At the vdW-DF-C09 level, Ga4TeSeS2 (Cm) (+2% biaxial strain in the (100) plane, other dimensions held) shows a calculated band-gap energy of 0.41 eV.
At the HSE06 hybrid DFT level, Na2LiInBr2Cl4 (P1) (+1.6% uniaxial strain along [100], other dimensions held) shows a calculated band-gap energy of 4.61 eV.
According to HSE06 hybrid DFT, SrCd₄Se₂S₃ (#71) has a calculated band-gap energy of 1.21 eV.
At the optB88-vdW level, CdBiP (C2) shows a calculated band-gap energy of 0.00 eV.
At the HSE06 hybrid DFT level, Mg₂Cd₄SeTe₅ (#156) shows a calculated band-gap energy of 1.48 eV.
According to HSE06@PBE, scheelite-type CaMoO4 (I41/a) has a calculated band-gap energy of 5.22 eV. Measurements on it find a band gap of 4.5 eV (tetragonal scheelite, single crystal, optical absorption).
According to HSE06 hybrid DFT, BeHg2Se2Te (Imm2) has a calculated band-gap energy of 0.86 eV.
At the HSE06+D3(BJ) level, SnPtS4 (P-3m1) (at 0.5 GPa) shows a calculated band-gap energy of 1.54 eV.
At the HSE06 hybrid DFT level, RbK₂H₂F (#139) shows a calculated band-gap energy of 4.88 eV.
At the r2SCAN meta-GGA level, MgZn₅S₅Se (#156) (on the lattice of CdZn5S5Se) shows a calculated band-gap energy of 2.13 eV.
At the HSEsol level, PdCd (#221) (on the lattice of PdIn) shows a calculated band-gap energy of 0.00 eV.
At the HSE06 hybrid DFT level, GaAl₄As₅ (#44) shows a calculated band-gap energy of 2.09 eV.
According to HSE12+SOC, CdAl₄Sb₄Se (#160) has a calculated band-gap energy of 1.54 eV.
At the DD-RSH-CAM level, InBr (indium(I) bromide) (#63) shows a calculated band-gap energy of 1.94 eV. As measured, it has a band gap of 2.13 eV (single crystal, 2 K, wavelength-modulated absorption).
At the r2SCAN+D3(BJ) level, Sr2AuAs (R3m) shows a calculated band-gap energy of 0.45 eV.
According to HSE06 hybrid DFT, KSbTe2 (R3m) has a calculated band-gap energy of 1.04 eV.
At the vdW-DF2 level, ScY₂Ga₂N₅ (#160) shows a calculated band-gap energy of 1.53 eV.
At the HISS level, Hf₃S₃Se₂Te (#156) (+2.25% biaxial strain in the (0001) plane) shows a calculated band-gap energy of 0.44 eV.
At the HSE06 hybrid DFT level, Mg₂Zn₃S₅ (#160) shows a calculated band-gap energy of 3.51 eV.
According to r2SCAN meta-GGA, Y2VSbO8 (I-4m2) has a calculated band-gap energy of 3.89 eV.
At the r2SCAN+SOC level, PbCdSnSe₃ (#156) (on the lattice of PbCdSnS3) shows a calculated band-gap energy of 0.00 eV.
According to HISS, In₂Sc₅TiAg₄ (#139) has a calculated band-gap energy of 0.00 eV.
According to DSH, CsMgAgSe₂ (#67) has a calculated band-gap energy of 3.98 eV.
At the HSE06 hybrid DFT level, ScV₂N (#65) shows a calculated band-gap energy of 0.00 eV.